Calculated properties

DFT-PBE run on Mn4 Mo3 O13 in I-42m finished: density ρ = 3.58 g/cm^3, energy relative to competing phases = 54 meV/atom, energy of cohesion = 5.51 eV atom⁻¹
hybrid DFT (HSE06) run on K4 O12 Sb3 V1 in R-3m finished: computed electronic band gap = 3.1 eV
r2SCAN+rVV10 run on Cl1 Lu1 O1 in P6_3mc finished: enthalpy of formation = -3.5 eV atom⁻¹ [experiment: Cl1 Lu1 O1 (R-3m): formation enthalpy -976.9 kJ/mol (powder, average of published experimental values)]
DFT (r2SCAN) run on MnFeNi4Ga2 in P4/mmm finished: enthalpy of formation = -0.3 eV atom⁻¹
DFT (r2SCAN) run on SrCa2WO6 in Pc finished: magnetic moment per atom = 0.0 μ_B/atom
r2SCAN+rVV10 run on K1 S3 Tl5 in Pnma finished: volume per atom = 29 Å3/atom
r2SCAN+U run on Co1 F6 Fe2 in P4_2/mnm finished: magnetic moment per atom = 0.0 μ_B/atom
DFT-PBEsol run on chalcopyrite CuGaSe2 in I-42d finished: magnetic moment per atom = 0.0 μ_B/atom
hybrid DFT (HSE06) run on F3 Hg1 Pb1 in Cmce finished: computed minimum direct band gap = 3.71 eV
r2SCAN+rVV10 run on KNiCl3 in P63/mmc finished: volume per atom = 23 Å3/atom [experiment: KNiCl3 (P63cm): volume 23.80 Å³/atom (diffraction)]
r2SCAN+D4 run on ThPt2 in I4/mmm finished: magnetic moment per atom = 0.0 μ_B/atom
r2SCAN+U run on Cr1 Li1 Mo2 O8 in P2 finished: enthalpy of formation = -2.1 eV atom⁻¹
r2SCAN+U run on Fe2 Mo3 Na1 O12 in P-1 finished: computed electronic band gap = 0.6 eV
PBEsol, Reuss's bound at 300 K run on B7 Ba2 N3 O8 in C2 finished: PBEsol Reuss bulk modulus KR at 300 K = 42 GPa
r2SCAN+rVV10 run on I7 S1 Ta3 in P-3m1 finished: density ρ = 7.20 g/cm^3, energy relative to competing phases = 12 meV/atom, energy of cohesion = 4.12 eV atom⁻¹
r2SCAN+U run on Cr1 Fe3 O6 in R-3 finished: maximum magnetic moment on an individual atom = 3.91 Bohr magnetons, μ_0M_s = 0.23 T, energy gain of the FM state over the most stable alternative spin configuration = -200 meV per magnetic atom